{"compound": "orthorhombic tridymite (SiO2)", "space_group": "C222_1", "system": "+0.8% equibiaxial strain in (010)", "method": "non-SCC DFTB (tight binding)", "mean atomic volume [Å³/atom]": 14.1, "observed": "unstrained SiO2 (C2221): volume = 15.08 Å³/atom (diffraction)"}
{"compound": "HfSn3O8", "space_group": "Cmmm", "method": "LDA", "computed lowest direct band-gap energy E_dir [eV]": 1.788}
{"compound": "La2CCl2", "space_group": "P-3m1", "method": "rVV10", "mean atomic volume [Å³/atom]": 26.3}
{"compound": "Ti2Cr2N3", "space_group": "I4/mmm", "system": "under +6.75% shear between [110] and [001]", "method": "PBEsol+DMFT", "long-time d-shell moment in the paramagnet (maximum over sites) [μ_B]": 1.178, "max. d-shell μ_inst [μ_B]": 2.271, "quasiparticle mass enhancement factor m*/m_b": 2.276}
{"compound": "SrPbLa2CoTe2O12", "space_group": "R3", "system": "fixed BaSrLa2CoTe2O12 cell", "method": "HSE06", "electron effective mass [mₑ]": 0.71}
{"compound": "BiInF6", "space_group": "R-3", "method": "PBEsol", "remark": "doubtful: it relaxed to a cell whose proportions differ from the given one's by over 8%", "Debye temperature from elastic constants [K]": 194.3}
{"compound": "Heusler FeCo2Ga", "system": "external pressure of 3 GPa", "method": "LDA", "net magnetization [Bohr magnetons per atom]": 1.21, "observed": "FeCo2Ga (Fm-3m) at ambient pressure: saturation moment per atom = 1.292 μB"}
{"compound": "C5H10N2NiO8", "space_group": "P-1", "system": "external pressure of 4 GPa", "method": "rVV10", "remark": "doubtful: the cell isn't fully relaxed; without LO-TO splitting", "highest optical phonon frequency at Γ [cm-1]": 3455}
{"compound": "MgCu3S2Se2", "space_group": "R3m", "method": "r²SCAN", "mean atomic volume [Å³/atom]": 19.9}
{"compound": "C6H4BrNO3", "space_group": "P21/c", "method": "r²SCAN+D3(BJ)", "computed lowest direct band-gap energy E_dir [eV]": 1.723}
{"compound": "Bi2TeI", "space_group": "R-3m", "system": "-2.4% equibiaxial strain in (0001)", "method": "r²SCAN+D3(BJ)", "ε_⊥ (normal to the (0001) plane) [%]": 2.980}
{"compound": "Na2SeO4", "space_group": "Cmcm", "system": "-1.5% uniaxial strain along [010]", "method": "r²SCAN", "mean atomic volume [Å³/atom]": 13.5, "observed": "unstrained Na2SeO4 (Fddd): volume = 13.94 Å³/atom (diffraction)"}
{"compound": "Ni3AgSb2Bi", "space_group": "Cm", "method": "MACE-MPA-0 (machine-learned potential)", "mean atomic volume [Å³/atom]": 18.7}
{"compound": "AgPbOBr", "space_group": "P4/nmm", "system": "at 1 GPa", "method": "LDA", "computed band gap [eV]": 0.21}
{"compound": "Y3Pt2Ni3", "space_group": "P-62m", "method": "PBEsol", "computed band gap [eV]": 0.00}
{"compound": "C14H8S2", "space_group": "P2_1/c", "method": "SCC-DFTB+LJ (tight binding)", "remark": "doubtful", "hole effective mass (harmonic mean over directions) [mₑ]": 5.979}
{"compound": "D019 Fe3Ga", "space_group": "P63/mmc", "system": "spins up-up-down", "method": "r²SCAN", "net magnetization [Bohr magnetons per atom]": 0.56}
{"compound": "TiV2C2", "space_group": "Immm", "method": "RPA@r²SCAN", "heat of formation [eV atom⁻¹]": -0.65}
{"compound": "VGe2", "space_group": "I4/mmm", "method": "r²SCAN", "density of states within about 0.2 eV of the Fermi energy [states/eV per atom]": 0.409, "⟨v_F⟩ [10⁵ m/s]": 5.165}
{"compound": "LiInGeS4", "space_group": "I-4", "method": "HSE06", "heat of formation [eV atom⁻¹]": -0.77}
{"compound": "boron carbide (B13C2)", "method": "PET-OMat-S (machine-learned potential)", "mean atomic volume [Å³/atom]": 7.4}
{"compound": "Pd7Pb", "space_group": "Fm-3m", "method": "r²SCAN", "bulk modulus B [GPa]": 165}
{"compound": "C40 CrSi2", "system": "under uniaxial strain of +1% in the [11-20] direction", "method": "r²SCAN50", "computed band gap [eV]": 3.99, "observed": "unstrained CrSi2 (C40, P6222): band gap = 0.35 eV (thermal gap, resistivity and Hall effect)"}
{"compound": "CdAlF5", "space_group": "Immm", "method": "SevenNet-l3i5 (machine-learned potential)", "remark": "without LO-TO splitting", "highest optical phonon frequency at Γ [cm-1]": 627}